{"formula": "MgIn2GaSn2", "sg": "Ibam", "xc": "r²SCAN", "field gradient Vzz (Mg) [×10²¹ V/m²]": -0.22, "field gradient's asymmetry (Mg)": 0.74, "quadrupole coupling size (Mg) [MHz]": 1.05, "highest NQR line (Mg) [MHz]": 0.289, "field gradient Vzz (In) [×10²¹ V/m²]": -4.91, "field gradient's asymmetry (In)": 0.36}
{"formula": "trigonal Ga₂ZnPt₂Sr", "sg": "P3̄m1, No. 164", "xc": "r²SCAN", "states at Fermi level with spin-orbit coupling [per eV per atom]": 0.39}
{"formula": "tetragonal Zn₆TiMg", "sg": "P4/mmm, No. 123", "xc": "r²SCAN", "nearest neighbours (Ti–Zn) [Å]": 2.71, "nearest neighbours (Zn–Zn) [Å]": 2.71, "nearest neighbours (Mg–Zn) [Å]": 2.78}
{"formula": "Mg2Ni6BC", "sg": "Fm-3m", "xc": "r²SCAN", "wavelength (dip in reflectance) [nm]": 430, "reflectance (dip in reflectance) [%]": 40}
{"formula": "TaRhGa2", "sg": "P4/mmm", "xc": "r²SCAN", "states at the Fermi level [per eV per atom]": 0.32}
{"formula": "SrLaPt10", "sg": "Pmmm", "xc": "r²SCAN", "mean Bader basin volume (Sr) [Å³]": 17.0, "mean Bader basin volume (La) [Å³]": 19.9, "mean Bader basin volume (Pt) [Å³]": 18.7}
{"formula": "monoclinic wolframite-type WCuO₄", "xc": "r²SCAN", "gap slope with pressure [meV/GPa]": -40.4, "calculated gap slope with log volume [eV]": 5.38, "calculated least direct gap slope with log volume [eV]": 5.77, "log moment slope with log volume": 0.07, "hydrostatic bulk modulus [GPa]": 133, "experiment": "WCuO4 (triclinic cuproscheelite, P-1): bulk modulus 139 GPa (high-pressure powder x-ray diffraction)"}
{"formula": "LuCdSn", "sg": "I4/mmm", "xc": "r²SCAN", "resistivity times mean free path along worst axis [×10⁻¹⁶ Ω m²]": 50.3}
{"formula": "orthorhombic CoTaP", "sg": "Pnma, No. 62", "xc": "r²SCAN", "mean spins with what they induce (Co) [μB]": 0.73}
{"formula": "triclinic UTl₂K₃S₆", "sg": "P1̄, No. 2", "xc": "r2SCAN+rVV10 shifted to the HSE06 gap", "refractive index at 589 nm (at 9° from c)": 2.31, "refractive index at 589 nm (at 10° from a)": 2.43, "refractive index at 589 nm (at 19° from b)": 2.57}
{"formula": "rhombohedral In₃Au₄Y", "sg": "R3̄m, No. 166", "xc": "r²SCAN", "shear modulus [GPa]": 10.1, "Young's modulus [GPa]": 29.0, "Poisson ratio": 0.44, "density [g/cm³]": 12, "hydrostatic bulk modulus [GPa]": 65.9, "universal anisotropy index": 16}
{"formula": "monoclinic Ga₃Mg₇", "sg": "C2/m, No. 12", "xc": "r²SCAN", "absorption of a small sphere in water (400 to 700 nm) [μm²/μm³]": 7.2, "absorption of a small sphere in water (700 to 1350 nm) [μm²/μm³]": 2.4}
{"formula": "tetragonal NbLaGe", "sg": "P4/nmm, No. 129", "xc": "r²SCAN", "resistivity times mean free path along worst axis [×10⁻¹⁶ Ω m²]": 81.0, "spin polarisation of current [%]": 24}
{"formula": "AcCmN2", "sg": "R-3m", "xc": "r²SCAN", "interband ε2 (3 eV)": 4.2, "interband ε2 (5 eV)": 5.4}
{"formula": "monoclinic CuCr₂O₇·2H₂O", "sg": "P2₁/c, No. 14", "xc": "r2SCAN+U+rVV10", "formation energy [eV/atom]": -1.29}
{"formula": "rhombohedral W₃MnK₂O₁₂", "sg": "R3̄m, No. 166", "xc": "HSE", "calculated band gap [eV]": 2.82}
{"formula": "rhombohedral Ga₄Pd₂IrBa", "sg": "R3̄m, No. 166", "case": "193Ir Mössbauer spectrum", "xc": "r²SCAN", "isomer shift against Ir metal (Ir) [mm/s]": -0.69}
{"formula": "C4H20Cl4CoN2O4", "sg": "P-1", "xc": "r2SCAN+U+rVV10", "shear modulus [GPa]": 9.3, "Young's modulus [GPa]": 24.0, "Poisson ratio": 0.29, "density [g/cm³]": 1.78, "hydrostatic bulk modulus [GPa]": 18.0, "universal anisotropy index": 1.6}
{"formula": "orthorhombic Cu₅Sb", "sg": "Cmmm, No. 65", "xc": "r²SCAN", "elastic constant (C44) [GPa]": 49.4, "elastic constant (C55) [GPa]": 56.6, "elastic constant (C66) [GPa]": 51.1}
{"formula": "rhombohedral MnLi₂Br₆", "sg": "R3̄, No. 148", "xc": "r2SCAN+U+rVV10", "energy above hull [meV/atom]": 59, "density [g/cm³]": 4.12}
{"formula": "MgCuAu6", "sg": "P4/mmm", "xc": "r²SCAN", "resistivity times mean free path along worst axis [×10⁻¹⁶ Ω m²]": 10.2}
{"formula": "Na6VH8", "sg": "Fm-3m", "xc": "r²SCAN", "mean spins with what they induce (V) [μB]": 3}
{"formula": "triclinic MnY₂Li₃S₆", "sg": "P1̄, No. 2", "xc": "r²SCAN", "nearest neighbours (Mn–S) [Å]": 2.43, "nearest neighbours (Li–S) [Å]": 2.52, "nearest neighbours (Y–S) [Å]": 2.68}
{"formula": "tetragonal ZnRh₄Ni₄", "sg": "I4/mmm, No. 139", "xc": "r²SCAN", "formation energy [eV/atom]": -0.04}